First-principles data

[r²SCAN+D3(BJ)-ATM] Rb₂K₂BeP₂ in R3m: atomic volume = 33.5 Å^3/atom
[PET-OMAD-S (machine-learned potential)] ZrAl₃ in R3̄m: shear modulus (VRH average) = 58.39 GPa, E_VRH = 145.5 GPa, stiffness matrix element C11 = 180.5 GPa, stiffness matrix element C12 = 57.24 GPa, stiffness matrix element C13 = 48.83 GPa, stiffness matrix element C33 = 188.1 GPa; vs observed: ZrAl3 (I4/mmm): Young's modulus 200 GPa (295 K, Berkovich nanoindentation)
[sX-LDA] ordered SnS₁.₇₅Se₀.₂₅ in R3m, under 6 GPa pressure: computed bandgap = 1.16 eV
[DFT-LDA] MoCo₃ in P6₃/mmc, fixed MoRh₃ cell: density of electronic states g(E) within roughly 0.2 eV on either side of the Fermi level = 1.016 states/eV per atom, spin polarization near EF = -15.33 %, largest on-site spin moment = 0.438 μB
[HSE06 hybrid DFT] AgY₂AsTe₂ in I4̄m2: computed bandgap = 1.43 eV
[r²SCAN+rVV10] MgHg₇SSe₇ in P3m1: computed bandgap = 0.00 eV
[r2SCAN meta-GGA] ordered Mg₀.₅Zn₁.₅Cu in Cmmm: atomic volume = 14.7 Å^3/atom
[vdW-DF3-opt2] Sc₃As₂ in R3̄m: density of electronic states g(E) within roughly 0.2 eV on either side of the Fermi level = 0.867 states/eV per atom
[DFT (PBEsol)] Sr₂Zn₂Sb₂O in P6₃/mmc: hole conductivity effective mass (directional harmonic mean) = 0.128 m_0, shear modulus (VRH average) = 33.22 GPa, E_VRH = 82.95 GPa, stiffness matrix element C11 = 107.2 GPa, stiffness matrix element C12 = 47.84 GPa
[HSE06 hybrid DFT] Ca₄PNBr₂ in P2/m: computed minimum direct band gap = 2.187 eV
[AM05] Cs₂TiSe₃ in Cmcm, (010) in-plane biaxial strain of -2%: computed minimum direct band gap = 0.741 eV
[r2SCAN meta-GGA] MoW₂N₆ in C222, under 1 GPa pressure: computed bandgap = 0.93 eV
[DFT (PBEsol)] ordered ZnSe₀.₂₅Te₀.₇₅ in P4̄m2: computed bandgap = 1.07 eV
[rVV10] FeCoS2 in P-4m2: atomic volume = 16.2 Å^3/atom
[DFT (PBEsol)] CsRb₂Ir₃O₆ in Cm (remark: without LO-TO splitting): maximum zone-center phonon frequency (no LO-TO splitting) = 578 cm⁻¹
[SevenNet-0 (machine-learned potential)] Zr₆Cr₃Ir₂Pd in Cmmm: atomic volume = 17.5 Å^3/atom
[PET-OMat-S (machine-learned potential)] Co₃SiAl₂ in P4/mmm: E_form = -0.58 eV per atom
[DFT (PBEsol)] NaLiCdSnTe₄ in I4̄: mean high-frequency relative permittivity = 7.178, n∞ (orientational average) = 2.679
[PET-OMat-S (machine-learned potential)] TiSnS₂Te₂ in C2: atomic volume = 39.1 Å^3/atom
[r2SCAN meta-GGA] BaMgS₂O₈ in R3̄: softest optical mode frequency at q = 0 (negative if unstable) = 97.20 cm⁻¹, mean high-frequency relative permittivity = 2.635, n∞ (orientational average) = 1.623, ne − no = -0.029
[DFT (PBEsol)] B1 CsF, (001) in-plane biaxial strain of +2.25% (remark: without LO-TO splitting): maximum zone-center phonon frequency (no LO-TO splitting) = 130 cm⁻¹; vs observed: CsF (Fm-3m): highest zone-centre phonon 127 cm⁻¹ (film, far-infrared transmission)
[vdW-DF-cx] Zr2Te in P-3m1: softest optical mode frequency at q = 0 (negative if unstable) = 132.5 cm⁻¹
[SCAN] Cd₄SSeTe₂ in R3̄m, under 1.5 GPa pressure: density of electronic states g(E) within roughly 0.2 eV on either side of the Fermi level = 0.235 states/eV per atom
[DFT (PBEsol)] CaMg₅As₄ in P3̄m1 (remark: doubtful): mean high-frequency relative permittivity = 10.03, n∞ (orientational average) = 3.167
[r2SCAN meta-GGA] Ag₂Ga₂SeTe₃ in C2: a = 13.29 angstrom, unit cell dimension b = 6.320 angstrom, c-axis length = 6.239 angstrom, ρ = 5.812 g/cm^3, average nearest-neighbor distance ⟨dNN⟩ = 2.573 angstrom, conventional-cell β = 117.0 degrees
[DFT (PBEsol)] Hf3Co6AlIn2 in Immm: energy of mixing ΔE_mix (reference states: HfCo₂Al and HfCo₂In, both in space group Fm3̄m) = 1.751 meV atom⁻¹, νH = 0.287, longitudinal sound velocity vl (polycrystalline) = 5.134 km/s, transverse sound velocity vt of the polycrystalline aggregate = 2.804 km/s, elastic Debye temperature θD = 385.0 K
[DFT (PBEsol)] Ta3W2Nb in P4/mmm: bulk modulus K = 233 GPa
[r2SCAN meta-GGA] ZrCu2Ni2Ga in Imm2, +1% biaxial strain in the (001) plane, other dimensions held: density of electronic states g(E) within roughly 0.2 eV on either side of the Fermi level = 0.703 states/eV per atom, strain energy = 2.934 meV atom⁻¹, ⟨σ∥⟩ (tension positive) = 3.444 GPa
[OFR2] Heusler MnCo₂Ge, uniaxially strained by -0.8% along [111]: atomic volume = 11.3 Å^3/atom
[DFT (PBEsol)] BaMgO₂ in Cmcm: transverse sound velocity vt of the polycrystalline aggregate = 2.813 km/s, elastic Debye temperature θD = 376.0 K
[DFT-LDA] HfTaB4 in P6/mmm: computed bandgap = 0.00 eV
[PBE0] ordered Si₀.₅Ge₀.₅S₂ in P2₁ (remark: doubtful: it includes the strain energy of another functional's geometry): energy of mixing ΔE_mix (reference states: SiS₂ and GeS₂, both in space group P21/c) = -0.358 meV atom⁻¹